Calculations on SnBeSb2 in I-42d with r2SCAN + SOC yield a Δ_SO of 0.66 eV, a valence-band spin splitting of 5 meV, a k-linear spin-splitting coefficient of the valence band of 0.48 eV Å and a conduction-band spin splitting Δ_c of 5 meV. Calculations on Zn5Au2Co in I4/mmm with DFT (r2SCAN) yield a ħω_p of 5.36 eV, an rms band velocity at the Fermi level of 8.18 ×10⁵ m/s, a ρλ of 15.3 ×10⁻¹⁶ Ω m², a lowest plasma frequency ω_p of 4.30 eV, a max. plasma freq. of 5.82 eV and a ρ_0λ along the best axis of 13.3 ×10⁻¹⁶ Ω m². Calculations on GaInZnO4 in Cmcm with DFT (r2SCAN) yield a single-crystal elastic constant C11 of 251 GPa, a single-crystal elastic constant C12 of 89.5 GPa, a single-crystal elastic constant C13 of 75.7 GPa, a single-crystal elastic constant C22 of 313 GPa, a single-crystal elastic constant C23 of 170 GPa and a single-crystal elastic constant C33 of 328 GPa. With r2SCAN+rVV10, we obtain for C4H2Cl2N2S in P21/c an electron mass 13° off the [101] direction of 5.9 m0, an effective mass m_n* for electrons 27° away from the a axis of 8.7 m0 and a b-axis electron effective mass of 9.5 m0. With DFT (r2SCAN), we obtain for Zn5ScLa4 in P4/mmm an avg. Bader vol. (La) of 25.5 Å³, an avg. Bader vol. (Sc) of 13.4 Å³ and an avg. Bader vol. (Zn) of 26.3 Å³. With DFT (r2SCAN), we obtain for GaPdTeO6 in C2/c an atomic volume of 11.0 A^3/atom. With r2SCAN+U, we obtain for Cu2OF2 in Fddd a magnetization M of 0.00 μB/atom. Calculations on Ni2TaZr3 in Fmm2 with DFT (r2SCAN) yield a bulk elastic modulus of 146 GPa. With DFT (r2SCAN), we obtain for Pd5Ca2Si3 in Ibam an atomic volume of 18.0 A^3/atom. With r2SCAN+rVV10, we obtain for Na2AsBr5 in C2 a nearest-neighbour bond length d(As–Br) of 2.42 angstrom and a nearest-neighbour bond length d(Na–Br) of 2.85 angstrom. Calculations on PbNiSc in P-62m with DFT (r2SCAN) yield an electric field gradient V_zz at Sc of -1.25 ×10²¹ V/m², an electric field gradient asymmetry η at the scandium nucleus of 0.17, a magnitude of the Sc quadrupole coupling constant of 6.66 MHz, a highest nuclear quadrupole resonance frequency of scandium of 1.42 MHz, an electric field gradient V_zz at Pb of -21.6 ×10²¹ V/m² and an electric field gradient asymmetry η at the lead nucleus of 0.98. With DFT (r2SCAN), we obtain for Rh4MgCa2As3 in P-4m2 a single-crystal elastic constant C11 of 151 GPa, a single-crystal elastic constant C12 of 101 GPa, a single-crystal elastic constant C13 of 104 GPa, a single-crystal elastic constant C33 of 182 GPa, a single-crystal elastic constant C44 of 46.4 GPa and a single-crystal elastic constant C66 of 60.2 GPa. With hybrid DFT (HSE06), we obtain for FeLiP2O7 in P21 a calculated E_g^dir of 4.17 eV. When it is measured, the optical gap is 2.58 eV (single crystal, absorption edge in optical transmission). Calculations on TiGaCuSe3 in Cmcm with DFT (r2SCAN) yield a DOS at the Fermi level of 0.073 per eV per atom. With r2SCAN+rVV10 shifted to the HSE06 gap, we obtain for Zn2AgCsCl6 in C2/c a photon energy hν at the 1 per micron onset of direct absorption of 4.94 eV, a calculated E_onset − E_g of 0.66 eV, a photon energy hν at the 10 per micron onset of direct absorption of 5.98 eV, a direct absorption coefficient at 589 nm of 0.00 per μm and an ideal solar cell efficiency η (thickness L = 0.5 μm, direct absorption) of 0.0 %. Calculations on Cs3RbTl2Br6 in C2/m with hybrid DFT (HSE06) yield a calculated E_g^dir of 4.50 eV, a calculated SOC-corrected band gap of 4.25 eV and a calculated min. direct gap (incl. SOC) of 4.27 eV. Calculations on C8H16Au2N8Ni in C2/m with r2SCAN+rVV10 yield a modulus of rigidity of 6.1 GPa, a modulus of elasticity of 16.1 GPa, a Poisson coefficient of 0.33, a mass per unit volume of 3.16 g/cm^3, a hydrostatic bulk modulus of 11.9 GPa and an A^U of 12. With hybrid DFT (HSE06), we obtain for FePbAg2F8 in P2/m a largest sphere-integrated Fe moment magnitude of 4.12 μB, a largest sphere-integrated Ag moment magnitude of 0.33 μB and a largest sphere-integrated F moment magnitude of 0.12 μB. Calculations on RuNb5Ta4 in P4/mmm with DFT (r2SCAN) yield a ρλ along the worst axis of 15.4 ×10⁻¹⁶ Ω m². Calculations on MnBe12 in I4/mmm with DFT (r2SCAN) yield a Mn 3d partial density of states at the Fermi level per eV per Mn atom of 0.68. Calculations on Ni2AgRb3Cl9 in P-3m1 with r2SCAN+U yield a nearest-neighbour bond length d(Ni–Cl) of 2.39 angstrom, a nearest-neighbour bond length d(Ag–Cl) of 2.58 angstrom and a nearest-neighbour bond length d(Rb–Cl) of 3.49 angstrom. Calculations on Fe4CoBi5O15 in P1 with r2SCAN+U yield a Fe 3d electron count per atom (filled states) of 5.7, an occupied Fe 3d band center relative to the valence band maximum of -5.20 eV, an O 2p electron count per atom (filled states) of 5.1 and an occupied O 2p band center relative to the valence band maximum of -2.58 eV. Calculations on BaSrZn4 in Imm2 with DFT (r2SCAN) yield a magnitude of the Sr quadrupole coupling constant of 14.4 MHz and a highest nuclear quadrupole resonance frequency of strontium of 2.34 MHz. With hybrid DFT (HSE06), we obtain for In2AgTe3At in Cm a calculated band gap E_g of 1.10 eV. Calculations on Tm3Na3TeSe8 in R-3m with r2SCAN+rVV10 yield a nearest-neighbour bond length d(Te–Se) of 2.81 angstrom, a nearest-neighbour bond length d(Tm–Se) of 2.81 angstrom and a nearest-neighbour bond length d(Na–Se) of 2.98 angstrom. Calculations on Sn4Ca in Cmcm with DFT (r2SCAN) yield a single-crystal elastic constant C11 of 73.5 GPa, a single-crystal elastic constant C12 of 47.5 GPa, a single-crystal elastic constant C13 of 36.4 GPa, a single-crystal elastic constant C22 of 66.2 GPa, a single-crystal elastic constant C23 of 28.6 GPa and a single-crystal elastic constant C33 of 65.1 GPa. Calculations on Li3BN2 in I41/amd with DFT (r2SCAN) yield a bulk elastic modulus of 74 GPa. Calculations on RaLi3Sb2 in C2/m with r2SCAN+rVV10 yield an energy above the convex hull of 17 meV/atom, a cohesive energy E_c of 2.89 eV per atom, a mass per unit volume of 5.10 g/cm^3 and a formation energy with SOC of -0.874 eV per atom. With DFT (r2SCAN), we obtain for CaPd3Cu8 in P3m1 a DOS at the Fermi level of 0.34 per eV per atom. With DFT (r2SCAN), we obtain for Ni3Y2P4 in P-4m2 an avg. Bader vol. (Y) of 14.0 Å³, an avg. Bader vol. (Ni) of 11.9 Å³ and an avg. Bader vol. (P) of 18.1 Å³. With r2SCAN+rVV10, we obtain for CoZnBa2O2Te2 in P3m1 an energy separation to the next valence band of the same spin of 0.09 eV. Calculations on Ir4La2GeAs3 in P-4m2 with DFT (r2SCAN) yield a ρλ along the worst axis of 28.2 ×10⁻¹⁶ Ω m².